First-principles data

| crystal | symmetry | functional | result | expt. |
|---|---|---|---|---|
| AgZnNiF$_{6}$ | C2/c, #15 | r²SCAN+U | mean phonon frequency (Ag) 144 cm-1; mean phonon frequency (Zn) 187 cm-1; mean phonon frequency (Ni) 240 cm-1; mean phonon frequency (F) 285 cm-1 | - |
| CaTeO4 | Pbcn | r2SCAN | mean phonon frequency (Ca) 209 cm-1; mean phonon frequency (Te) 252 cm-1; mean phonon frequency (O) 457 cm-1 | - |
| BaRhTeO6 | P312 | r2SCAN | mean phonon frequency (Ba) 92 cm-1; mean phonon frequency (Rh) 261 cm-1; mean phonon frequency (Te) 241 cm-1; mean phonon frequency (O) 447 cm-1 | - |
| BaLaAuSe2S | Cmcm | r²SCAN+rVV10 | mean phonon frequency (Ba) 81 cm-1; mean phonon frequency (La) 112 cm-1; mean phonon frequency (Au) 49 cm-1; mean phonon frequency (Se) 128 cm-1; mean phonon frequency (S) 218 cm-1 | - |
| C$_{4}$H$_{6}$CaN$_{6}$O$_{8}$P$_{2}$ | P2$_{1}$/c, #14 | r²SCAN+rVV10 | mean phonon frequency (Ca) 234 cm-1; mean phonon frequency (C) 996 cm-1; mean phonon frequency (P) 613 cm-1; mean phonon frequency (O) 496 cm-1; mean phonon frequency (N) 734 cm-1; mean phonon frequency (H) 1711 cm-1 | - |
| Cu$_{3}$GeO$_{4}$ | Pmn2$_{1}$, #31 | r2SCAN | mean phonon frequency (Cu) 140 cm-1; mean phonon frequency (Ge) 278 cm-1; mean phonon frequency (O) 425 cm-1 | - |
| CaTi$_{4}$(AsO$_{4}$)$_{6}$ | R$\bar{3}$, #148 | r2SCAN | mean phonon frequency (Ca) 168 cm-1; mean phonon frequency (Ti) 322 cm-1; mean phonon frequency (As) 332 cm-1; mean phonon frequency (O) 460 cm-1 | - |
| SmMnSbO | P4/nmm, #129 | r2SCAN | mean phonon frequency (Sm) 123 cm-1; mean phonon frequency (Mn) 167 cm-1; mean phonon frequency (Sb) 115 cm-1; mean phonon frequency (O) 388 cm-1 | - |
| CuFe$_{2}$InSe$_{4}$ | I$\bar{4}$2m, #121 | r2SCAN | mean phonon frequency (Cu) 120 cm-1; mean phonon frequency (Fe) 165 cm-1; mean phonon frequency (In) 120 cm-1; mean phonon frequency (Se) 152 cm-1 | - |
| LaO | Fddd, #70 | r²SCAN+rVV10 | mean phonon frequency 222 cm-1; Debye temperature of the mean phonon frequency 425 K; widest phonon gap 0 cm-1; zero point energy 41.2 meV/atom; isochoric specific heat at 298 K 0.287 J/(g K) | LaO (Fm-3m): Debye temperature = 305 K (polycrystal, calorimetric, normal-state heat capacity) |
| CoRhAsO$_{6}$ | P$\bar{3}$1c, #163 | r²SCAN+U | mean phonon frequency 405 cm-1; Debye temperature of the mean phonon frequency 776 K; widest phonon gap 46 cm-1; zero point energy 75.3 meV/atom; isochoric specific heat at 298 K 0.486 J/(g K) | - |
| tetragonal LiYbF$_{4}$ | - | r2SCAN | mean phonon frequency (Li) 402 cm-1; mean phonon frequency (Yb) 142 cm-1; mean phonon frequency (F) 297 cm-1 | - |
| Sn$_{2}$O(SO$_{4}$) | P$\bar{4}$2$_{1}$c, #114 | r2SCAN | mean phonon frequency (Sn) 114 cm-1; mean phonon frequency (S) 665 cm-1; mean phonon frequency (O) 461 cm-1 | - |
| AgFeCr$_{4}$Se$_{8}$ | F$\bar{4}$3m, #216 | r2SCAN | mean phonon frequency 170 cm-1; Debye temperature of the mean phonon frequency 326 K; widest phonon gap 22 cm-1; zero point energy 31.6 meV/atom; isochoric specific heat at 298 K 0.327 J/(g K) | - |
| CaCoF6 | R-3 | r²SCAN+U | mean phonon frequency (Ca) 208 cm-1; mean phonon frequency (Co) 390 cm-1; mean phonon frequency (F) 316 cm-1 | - |
| Ba$_{5}$(AsO$_{4}$)$_{3}$Cl apatite | - | r2SCAN | mean phonon frequency (Ba) 99 cm-1; mean phonon frequency (As) 325 cm-1; mean phonon frequency (O) 414 cm-1; mean phonon frequency (Cl) 143 cm-1 | - |
| KTbGeS$_{4}$ | P2$_{1}$, #4 | r²SCAN+rVV10 | mean phonon frequency (K) 100 cm-1; mean phonon frequency (Tb) 102 cm-1; mean phonon frequency (Ge) 218 cm-1; mean phonon frequency (S) 238 cm-1 | - |
| AgCo5S8 | F-43m | r2SCAN | mean phonon frequency (Ag) 118 cm-1; mean phonon frequency (Co) 226 cm-1; mean phonon frequency (S) 294 cm-1 | - |
| MgTaNbO$_{6}$ | P2$_{1}$2$_{1}$2, #18 | r2SCAN | mean phonon frequency (Mg) 303 cm-1; mean phonon frequency (Ta) 179 cm-1; mean phonon frequency (Nb) 257 cm-1; mean phonon frequency (O) 465 cm-1 | - |
| MgCrVS$_{4}$ | Imma, #74 | r2SCAN | mean phonon frequency 244 cm-1; Debye temperature of the mean phonon frequency 468 K; widest phonon gap 17 cm-1; zero point energy 45.4 meV/atom; isochoric specific heat at 298 K 0.602 J/(g K) | - |
| Y$_{10}$RhAl$_{3}$ | P6$_{3}$/mmc, #194 | r2SCAN | mean phonon frequency (Y) 116 cm-1; mean phonon frequency (Rh) 111 cm-1; mean phonon frequency (Al) 185 cm-1 | - |
| TlF$_{3}$ | Pnma, #62 | r2SCAN | mean phonon frequency (Tl) 116 cm-1; mean phonon frequency (F) 274 cm-1 | - |
| fluoborite (Mg$_{3}$(BO$_{3}$)F$_{3}$) | - | r2SCAN | mean phonon frequency (Mg) 346 cm-1; mean phonon frequency (B) 912 cm-1; mean phonon frequency (O) 522 cm-1; mean phonon frequency (F) 323 cm-1 | - |
| C$_{10}$H$_{6}$CaN$_{4}$O$_{4}$ | I4$_{1}$/amd, #141 | r²SCAN+rVV10 | mean phonon frequency (Ca) 220 cm-1; mean phonon frequency (C) 889 cm-1; mean phonon frequency (O) 490 cm-1; mean phonon frequency (N) 715 cm-1; mean phonon frequency (H) 1662 cm-1 | - |